DFT results

LDA gives Pb2Sn2S3Te (Cm) (remark: doubtful: it includes the strain energy of another functional's geometry) an enthalpy of formation of -0.45 eV atom⁻¹.

PBEsol gives Rh2CdSn3 intermetallic (Fmmm, no. 69) a min. optical phonon freq. at Γ (imag. as negative) of -66.17 cm^-1.

r2SCAN gives SrZn2 intermetallic (Cmmm, no. 65) (remark: doubtful: the cell's symmetry or starting geometry may have kept it from a lower structure) a volume per atom of 25.0 Å³/atom. As measured, SrZn2 (Imma) has a volume of 24.28 Å³/atom (diffraction).

LDA gives CuAu-I Ga0.5Al0.5As (under biaxial strain of -2.25% in the (100) plane) a calculated lowest direct band-gap energy E_dir of 0.824 eV.

r2SCAN predicts that Hf2SnS4Se2 (Cm, no. 8) (remark: doubtful: it includes the strain energy of another functional's geometry) has an enthalpy of formation of -1.28 eV atom⁻¹.

HSE06 predicts that YScS4 (P-1) (remark: doubtful: it includes the strain energy of another functional's geometry) has a ΔE_mix vs. C2/m YS2 and C2/m ScS2 of 13.22 meV atom⁻¹.

r2SCAN+SOC predicts that α-NiS (P63/mmc, no. 194) has an electronic DOS in a window of about ±0.2 eV centered on the Fermi energy of 0.601 states/eV per atom.

MACE-MPA-0 (machine-learned potential) predicts that ordered Hg0.5Zn0.5S0.25Se0.75 (R3m, no. 160) has an enthalpy of formation of -0.43 eV atom⁻¹.